Simulation summary

formula, symmetry, system, experiment, method, volume [Å^3/atom]
KCaAs, P4/nmm, -, -, r²SCAN, 33.4
RbLiMgSe2, I-4m2, -, -, GGA-PBEsol, 25.5
RhAl, P2_13, -, -, HISS, 13.5
Ca3NF3, Pm-3m, -, -, LDA, 14.7
Ca2NiPtGa, Imm2, under an applied pressure of 1.5 GPa, -, MACE-MPA-0 (machine-learned potential), 20.2
K2PdCl4, P4/mmm, -, volume 28.77 Å³/atom (diffraction), PET-MAD-S 1.6+D3(BJ) (machine-learned potential), 28.0
In3Ga3AlSb7, R3m, -, -, GGA-PBEsol, 31.2
RuPtP, F-43m, -, -, LDA, 14.1
Gd3YO, Pm-3m, at 0.5 GPa, -, HSE12s, 25.9
Na4PdPtH4, Cmmm, -, -, r²SCAN, 14.1
Pt3Se4Te2, P3m1, under an applied pressure of 2 GPa, -, rVV10, 22.4
Ti4MoCo3, P4/mmm, -, -, rVV10, 14.0
HfTa2W3C6, P4/mmm, -, -, optPBE-vdW, 11.1
Na2ThBr3Cl3, P31m, -, -, PET-OMat-S+D3(BJ) (machine-learned potential), 30.4
body-centered cubic Na, -, -, "volume 37.98 Å³/atom (78 K, diffraction)", r²SCAN, 37.7
MgZn4SeTe4, R3m, under an applied pressure of 2 GPa, -, HSE06, 27.6
PtGe2, Pnnm, -, volume 17.39 Å³/atom (diffraction), r²SCAN, 17.7
CaPd2Ge2, I4/mmm, -, -, MACE-MPA-0 (machine-learned potential), 19.2
Ga2S2Te, I4_1md, -, -, r²SCAN, 26.1
zircon LuVO4, -, under an applied pressure of 6 GPa, "LuVO4 (I41/amd) at ambient pressure: volume 12.80 Å³/atom (298 K, diffraction)", rev-vdW-DF2, 12.4
In2Ga2TeS5, Cm, -, -, PET-OMAD-S+D3(BJ) (machine-learned potential), 22.6
Cd2Mg3S2Te3, R3m, +2% biaxial strain in the (0001) plane, -, HISS, 30.4
AgGa5S4Se4, P-42m, -, -, GGA-PBEsol, 22.7
Zn4HgSTe4, R3m, -, -, LDA, 26.8
Al4P3Sb, R3m, +1.2% uniaxial strain parallel to [0001], -, PET-MAD-S 1.6 (machine-learned potential), 22.7
Pt3Ni2Au, P4/mmm, under an applied pressure of 10 GPa, -, SevenNet-0 (machine-learned potential), 14.0
Pd3Ge, I4/mcm, -, -, GGA-PBEsol, 14.5
HfSn2S6, P-31m, -, -, LDA, 21.6
Ti2NbC2, C2/c, -, -, r2SCAN+SOC, 12.5
Ge2BiSbSe5, Cm, +1% uniaxial strain parallel to [100], -, HSE06, 27.7
AuCdCuZn, F-43m, -, -, WC, 15.3
In3GaAlAs5, Cm, -, -, r²SCAN, 26.1